{"compound": "Cs2Se", "space_group": "Pnma", "method": "HSE06+D3", "volume per atom [Å^3/atom]": 41.1}
{"compound": "hexagonal Hf4PdC3", "space_group": "P63/mmc, no. 194", "method": "HSE06", "theoretical band gap E_g [eV]": 0.00}
{"compound": "tetragonal MgAl2GeN4", "space_group": "I-42m, no. 121", "method": "perturbation theory (r2SCAN)", "ε_∞ used in AMSET": 4.5}
{"compound": "hexagonal DyNiZn", "space_group": "P-62m, no. 189", "system": "(10-10) surface, spin-restricted", "method": "r²SCAN", "surface energy [J/m²]": 1.43}
{"compound": "Pt3Pb2Te2", "space_group": "Pmmn", "method": "r²SCAN", "volume per atom [Å^3/atom]": 25.4}
{"compound": "tetragonal Ca2LaAgF8", "space_group": "I4/mmm, no. 139", "system": "temperature: 300", "method": "HSE06", "lattice thermal conductivity along the most conductive direction at 300 K from the Boltzmann transport equation with HSE06 [W/(m·K)]": 2.16, "mean lattice contribution to the thermal conductivity at 300 K with all elements monoisotopic (Boltzmann equation, HSE06) [W/(m·K)]": 2.15, "four-phonon scattering rate normalized to the total rate for heat-carrying phonons at 300 K (BTE at the HSE06 level) [%]": 13.0, "phonon mean free path at 50% cumulative lattice thermal conductivity at 300 K (BTE, HSE06) [nm]": 13.2, "a-axis lattice thermal conductivity at 300 K (BTE, HSE06) [W/(m·K)]": 2.16, "lattice thermal conductivity along the b axis at 300 K from the Boltzmann transport equation with HSE06 [W/(m·K)]": 2.16}
{"compound": "Ni3AlO6", "space_group": "P-3m1", "method": "r2SCAN+U", "E_f [eV per atom]": -1.52}
{"compound": "ScVO3", "space_group": "Ibca", "method": "HSE06", "theoretical smallest direct gap [eV]": 2.53}
{"compound": "tetragonal SrV4O9", "space_group": "P4/n, no. 85", "method": "Boltzmann equation in the hybrid HSE06", "remark": "without scattering by spins", "κ_L,max/κ_L,min at 300 K (HSE06, BTE)": 2.72, "lattice thermal conductivity along the least conductive direction at 300 K (BTE, HSE06) [W/(m·K)]": 2.87, "orientation-averaged phonon thermal conductivity at 300 K calculated with the HSE06 hybrid functional [W/(m·K)]": 6.16}
{"compound": "lapieite (CuNiSbS3)", "system": "temperature: 600, carriers: electrons, doping: 19", "method": "r²SCAN", "AMSET n-type PF_best/PF_worst at 600 K and the optimal doping for the best axis": 3.1, "peak n-type ZT at 600 K with an assumed lattice thermal conductivity": 0.66, "electron DP constant [eV]": 1.6, "ε_∞ used in AMSET": 19.6}
{"compound": "PbCl2-type BaBrCl", "space_group": "Pnma", "method": "r2SCAN+rVV10", "calculated density [g/cm^3]": 4.54, "energy above the convex hull of competing phases [meV/atom]": -21, "E_coh [eV per atom]": 4.50, "measured": "BaBrCl (Pnma): density 4.5 g/cm³ (Eu-doped)"}
{"compound": "orthorhombic CuGeON", "space_group": "Pmc21, no. 26", "method": "an optimally tuned hybrid with spin-orbit coupling", "theoretical band gap E_g [eV]": 2.94}
{"compound": "Cs4Re6S13", "space_group": "C2/c", "method": "r2SCAN+rVV10", "net magnetic moment μ [μB per atom]": 0.00}
{"compound": "tetragonal Na2Ti2As2O", "space_group": "I4/mmm, no. 139", "system": "(0 0 1) surface", "method": "r²SCAN", "surface energy [J/m²]": 0.28}
{"compound": "tetragonal BeGaAlTe4", "space_group": "I-4, no. 82", "method": "HSE06", "theoretical band gap E_g [eV]": 1.74}
{"compound": "trigonal Mn4Ta2O9", "space_group": "P-3c1, no. 165", "method": "HSE06", "maximum phonon frequency ω_max at Γ (HSE06, no NAC) [1/cm]": 799, "dS/dΩ of the strongest Raman line with ω > 50 cm⁻¹ (HSE06) [10⁻⁹ per cm and steradian]": 450.7, "HSE06 Raman efficiency summed over all non-longitudinal modes above 50 cm⁻¹ [10⁻⁹ per cm and steradian]": 857.9, "integrated intensity of the strongest Raman mode normalized to the total spectral area, calculated with HSE06 [%]": 53, "dominant Raman peak frequency from the HSE06 hybrid functional [1/cm]": 799, "measured": "highest zone-centre phonon 789 cm⁻¹ (polycrystal, 295 K, Raman)"}
{"compound": "orthorhombic Ca2ZnO3", "space_group": "Cmc21, no. 36", "method": "r²SCAN", "calculated density [g/cm^3]": 3.65, "energy above the convex hull of competing phases [meV/atom]": 99, "E_coh [eV per atom]": 4.94}
{"compound": "orthorhombic BaZn2O3", "space_group": "Immm, no. 71", "method": "evGW0 from r2SCAN", "E_g^dir (evGW₀) [eV]": 4.41}
{"compound": "orthorhombic CaCd2S3", "space_group": "Imm2, no. 44", "method": "phonons at Γ and the response to a field (r2SCAN+rVV10)", "total (electronic + ionic) dielectric constant passed to AMSET": 7.7, "effective polar phonon frequency in energy units [meV]": 38}
{"compound": "monoclinic Li4Ca3Si2N6", "space_group": "C2/m, no. 12", "method": "r²SCAN", "phononic thermal conductivity κ_ph parallel to the crystallographic a axis at 300 K from the BTE at the r2SCAN level [W/(m·K)]": 4.54, "lattice thermal cond. κ_latt ∥ b (T = 300 K, r2SCAN, Boltzmann eq.) [W/(m·K)]": 3.81, "c-axis lattice thermal conductivity at 300 K from the Boltzmann transport equation with r2SCAN [W/(m·K)]": 4.62, "κ-weighted median phonon MFP (r2SCAN, BTE, 300 K) [nm]": 12.2, "mean κ_lat at 300 K with no phonon–isotope scattering (r2SCAN phonon BTE) [W/(m·K)]": 4.39, "four-phonon scattering rate of heat-carrying phonons normalized to their total rate at 300 K (Boltzmann equation, r2SCAN functional) [%]": 11.0}
{"compound": "tetragonal MoO(PO4)", "space_group": "P4/n, no. 85", "method": "r2SCAN+rVV10", "volume per atom [Å^3/atom]": 11.4, "measured": "MoO(PO4) (Cc): volume 12.23 Å³/atom (300 K, diffraction)"}
{"compound": "monoclinic TbTaO4", "space_group": "C2/c, no. 15", "method": "r²SCAN", "elastic shear modulus [GPa]": 78, "tensile modulus [GPa]": 202}
{"compound": "orthorhombic SrCu3O4", "space_group": "Cmmm, no. 65", "method": "r2SCAN+U", "elastic shear modulus [GPa]": 46, "tensile modulus [GPa]": 120}
{"compound": "rhombohedral Mg2CdWO6", "space_group": "R3, no. 146", "method": "r2SCAN, of the electrons alone, at long wavelengths", "refraction index": 2.065, "birefringence": 0.037}